| Compound | Symmetry | System | Functional | Remark | Result | experimental value |
|---|---|---|---|---|---|---|
| CdZn3O4 | Cm, No. 8 | biaxially strained by +2.25% in the (001) plane | DFT-PBE | - | volume 13.7 Å³/atom | - |
| MnFeP2S6 | - | sheet | DFT-PBEsol | - | work function 5.16 eV | - |
| SnSi2O6 | C2, No. 5 | -1.5% uniaxial deformation along [100] | PET-MAD-S 1.6 (machine-learned potential) | - | lowest optical phonon at the zone centre (negative if imaginary) 114.7 cm⁻¹ | - |
| KLiTa2S6 | R3, No. 146 | - | DFT-PBEsol | - | formation energy -0.98 eV/atom | - |
| Tl2VCS | P-6m2 | - | DFT (LDA) | doubtful | volume 18.7 Å³/atom | - |
| HfZrGeSiO8 | I-4 | - | PET-MAD-S 1.6+D3(BJ) (machine-learned potential) | - | volume 10.0 Å³/atom | - |
| SnGeSe2 | R-3m, No. 166 | biaxially strained by -0.5% in the (0001) plane | DFT-PBEsol | - | volume 23.6 Å³/atom | - |
| K2GeO3 | C2/c, No. 15 | - | mBJ | - | mean electron effective mass 0.78 m_e | - |
| W2NbCN2 | P3m1, No. 156 | - | DFT (LDA) | - | calculated band gap 0.00 eV | - |
| SrSnO3 | Imma, No. 74 | - | DFT (LDA) | doubtful: it includes the strain energy of another functional's geometry | formation energy -2.57 eV/atom | - |
| NaMgAs | P4/nmm, No. 129 | - | r2SCAN+rVV10 | - | volume 22.6 Å³/atom | volume 23.18 Å³/atom (diffraction) |
| CaSnO2 | P4mm, No. 99 | - | SCAN | - | mean electron effective mass 0.35 m_e | - |
| RuCo2PtSi8 | Pmmm, No. 47 | under 12 GPa | DFT-PBEsol | - | volume 13.0 Å³/atom | - |
| orthorhombic Cu2MnGeS4 | - | shear strain of +4.5% between the [001] and [100] directions | DFT-PBE | - | net magnetic moment 0.62 μB/atom | - |
| Cs2MoNaF6 | Fm-3m, No. 225 | +2.4% (111) biaxial strain, out-of-plane dimension fixed | DFT-PBE | - | mean distance to the nearest neighbour 2.353 Å; shortest distance from Mo to its first shell of neighbours 2.091 Å; longest distance from Mo to its first shell of neighbours 2.091 Å | - |
| Mn2V2GeSi | P4mm, No. 99 | - | DFT-PBEsol | not the ground state | volume 12.7 Å³/atom | - |